DFT results

Pb2SSe in P3m1 was studied in PBEsol+SOC, where its CBM effective mass equals 0.37 m0.
Within GLLB-SC, ordered W0.5Mo0.5Te2 in P-6m2, No. 187 is found to have a CBM effective mass of 0.47 m0.
BiIn3O6 in R3, No. 146 (+1.2% biaxial strain in the (11-20) plane) was studied in GGA-PBE, where its CBM effective mass equals 0.94 m0.
Mg6SSe3Te2 in P3m1, No. 156 was studied in r²SCAN, where its CBM effective mass equals 0.24 m0.
ScBi3O6 in P-3m1, No. 164 was studied in GGA-PBE, where its CBM effective mass equals 0.57 m0.
Within r2SCAN+rVV10, ordered Sc0.5Al0.5N in R-3m, No. 166 is found to have a CBM effective mass of 0.38 m0.
Within LDA, ZnSnO2 in P4mm, No. 99 (remark: doubtful) is found to have a CBM effective mass of 0.33 m0.
K2SeBr6 in Fm-3m, No. 225 was studied in PBE+D3, where its CBM effective mass equals 0.35 m0.
rock-salt KI was studied in SCAN, where its CBM effective mass equals 0.34 m0. Experimentally, KI (Fm-3m) has an electron mass of 0.398 m_e (NaCl structure, band mass, not polaron mass).
calcite-type ZnCO3 was studied in GGA-PBE, where its CBM effective mass equals 0.65 m0.
Within GGA-PBEsol, ordered Cs0.5Rb0.5H in P4/mmm, No. 123 is found to have a CBM effective mass of 0.38 m0.
HfSi3O8 in P2, No. 3 (+1.5% biaxial strain in the (001) plane) was studied in LDA, where its CBM effective mass equals 0.51 m0.
Within GGA-PBE, GaVO4 in Cmmm, No. 65 (on the lattice of AlVO4) is found to have a CBM effective mass of 0.75 m0.
Within r²SCAN, GeSi2O6 in C2, No. 5 is found to have a CBM effective mass of 0.52 m0.
Within GGA-PBE, KBiHf2O6 in Amm2, No. 38 (remark: doubtful) is found to have a CBM effective mass of 1.15 m0.
wurtzite MgTe in P6_3mc, No. 186 was studied in GGA-PBE, where its CBM effective mass equals 0.17 m0.
Within GGA-PBE, Sc2GaN3 in C2/m, No. 12 (-3% uniaxial strain along [100]) (remark: doubtful) is found to have a CBM effective mass of 0.36 m0.
ordered Ga0.5Al0.5Sb in Pmc2_1, No. 26 was studied in AM05 (remark: doubtful), where its CBM effective mass equals 0.05 m0.
CdHg5Te6 in C2, No. 5 was studied in LDA, where its CBM effective mass equals 0.27 m0.
paraelectric LiTaO3 was studied in GGA-PBEsol (remark: doubtful), where its CBM effective mass equals 0.61 m0.
ordered Ga0.5Al0.5Sb0.25P0.25As0.5 in Aem2, No. 39 was studied in GGA-PBEsol, where its CBM effective mass equals 0.14 m0.
A two-dimensional structure of ordered InGa0.5Al0.5Se3 (+6% biaxial strain in its plane) was studied in GLLB-SC, where its CBM effective mass equals 0.37 m0.
Ca4PSbO in Amm2, No. 38 (Amm2 order with 67% unlike pairs) was studied in r²SCAN, where its CBM effective mass equals 0.28 m0.
Al3PAs2 in Cmc2_1, No. 36 (+3% uniaxial strain along [010]) was studied in RPBE, where its CBM effective mass equals 0.33 m0.
Cs3ZnCl5 in I4/mcm, No. 140 (+1.5% uniaxial strain along [100], other dimensions held) was studied in GGA-PBEsol, where its CBM effective mass equals 0.42 m0.
wurtzite InP was studied in PBE+D3, where its CBM effective mass equals 0.05 m0. In experiments on InP (P63mc), the electron mass is 0.078 m_e (nanostructure, along c, magneto-photoluminescence up to 29 T).
LaAlSi2O7 in C2, No. 5 was studied in revTPSS, where its CBM effective mass equals 0.46 m0.
Within GGA-PBE, Mg2Zn4S5Se in P3m1, No. 156 is found to have a CBM effective mass of 0.18 m0.
ordered LiGa0.5Al0.5Te2 in I-4, No. 82 was studied in GGA-PBE, where its CBM effective mass equals 0.54 m0.
Ba2SrTi3O9 in P4mm (-1.2% biaxial strain in the (001) plane) was studied in GGA-PBEsol, where its CBM effective mass equals 0.57 m0.
Within revPBE, hexagonal CdTe is found to have a CBM effective mass of 0.06 m0. Experiment gives CdTe (zincblende, F-43m) an electron mass of 0.11 m_e (300 K).
Within r²SCAN, ordered InP0.75As0.25 in Cm, No. 8 is found to have a CBM effective mass of 0.06 m0.